According to hybrid DFT (HSE06), LuPO₄ [Cmcm] has a computed E_g^dir of 8.30 eV. In experiments on LuPO4 (I41/amd), the band gap is 8.27 eV (approximate).

According to DFT (r2SCAN), YBiO₅Te [Cm] has a computed E_g^dir of 2.78 eV.

According to hybrid DFT (HSE06), the Cs-Au-Sn compound Cs₃AuSn₄ [Pmmn] has a computed E_g^dir of 1.23 eV.

According to hybrid DFT (HSE06), CsAlTe₂ (cesium aluminum telluride) [I4/mcm] has a computed E_g^dir of 2.96 eV and a computed band gap in the presence of spin-orbit coupling of 2.37 eV.

At the hybrid DFT (HSE06) level, RbIn₄Br₅ (rubidium indium bromide) [P4] shows a computed E_g^dir of 2.41 eV.

According to hybrid DFT (HSE06), B₃C₂N₂F₃ [Amm2] has a computed E_g^dir of 1.77 eV.

According to DFT (r2SCAN), OsBeSi [P4/nmm] has a computed E_g^dir of 0.54 eV.

According to r2SCAN+rVV10, La₄N₂Se₃ [C2/c] has a computed E_g^dir of 1.91 eV.

According to hybrid DFT (HSE06), Na₅As₂H [Amm2] has a computed E_g^dir of 1.06 eV.

At the hybrid DFT (HSE06) level, Li₃Ca₂Cl₇ (lithium calcium chloride) [P1̄] shows a computed E_g^dir of 7.21 eV.

At the hybrid DFT (HSE06) level, CsRb2I6Br [C2/m] shows a computed E_g^dir of 2.58 eV.

According to hybrid DFT (HSE06), NaCuO (sodium copper oxide) [Cmme] has a computed E_g^dir of 2.59 eV, a density of 4.11 g/cm^3 and an energy relative to the most stable decomposition products of 69 meV per atom.

According to hybrid DFT (HSE06), KH₂Cl₃ [P2₁] has a computed E_g^dir of 7.18 eV.

At the r2SCAN+rVV10 level, BaMg₂Sb₂ (barium magnesium antimonide) [P3̄m1] shows a computed E_g^dir of 1.93 eV.

According to hybrid DFT (HSE06), LiPbO₂H [P4/nmm] has a computed E_g^dir of 2.93 eV.

At the r2SCAN+rVV10 level, Mo₄O₁₁Br₂ [C2] shows a computed E_g^dir of 1.57 eV.

According to hybrid DFT (HSE06), ZrNI [Cc] has a computed E_g^dir of 2.35 eV.

According to DFT-PBEsol, SrInO₄H₃ [P1] has a computed E_g^dir of 2.83 eV.

According to r2SCANh, Na₂TlIrF₆ (sodium thallium iridium fluoride) [R3] has a computed E_g^dir of 3.90 eV and a density of 6.34 g/cm^3.

According to hybrid DFT (HSE06), SrMn₂P₂ (strontium manganese phosphide) [P3̄m1] has a computed E_g^dir of 2.15 eV.

At the hybrid DFT (HSE06) level, TlTaO₃ (thallium tantalum oxide) [Pm3̄m] shows a computed E_g^dir of 1.47 eV.

According to hybrid DFT (HSE06), KIrCdH6 [R3m] has a computed E_g^dir of 4.65 eV.

At the r2SCAN+U level, ilmenite-type TiCoO₃ shows a computed E_g^dir of 2.91 eV.

According to hybrid DFT (HSE06), NbSrO₂N [I4cm] has a computed E_g^dir of 2.87 eV. Measurements on NbSrO2N (alloy, I4/mcm) find a band gap of 1.9 eV (optical absorption edge).

At the hybrid DFT (HSE06) level, KAsP₂O₈ [P3̄] shows a computed E_g^dir of 5.58 eV.

According to hybrid DFT (HSE06), K₂AuSb (potassium gold antimonide) [Cmcm] has a computed E_g^dir of 1.59 eV.

According to hybrid DFT (HSE06), RaSn2P2 [P42mc] has a computed E_g^dir of 1.71 eV.

According to hybrid DFT (HSE06), NSF₃ [P6₃mc] has a computed E_g^dir of 6.49 eV.

According to hybrid DFT (HSE06), Ca₂NH [I4₁/amd] has a computed E_g^dir of 3.25 eV.

At the hybrid DFT (HSE06) level, RaAsS3 [R-3m] shows a computed E_g^dir of 2.45 eV and a computed band gap in the presence of spin-orbit coupling of 2.25 eV.

At the hybrid DFT (HSE06) level, BPS₄ [I222] shows a computed E_g^dir of 3.16 eV. Measurements on BPS4 (alloy, Ibam) find a band gap of 3.3 eV (UV-vis-NIR spectroscopy).

According to hybrid DFT (HSE06), ZrTiCN₄ [P3m1] has a computed E_g^dir of 3.02 eV.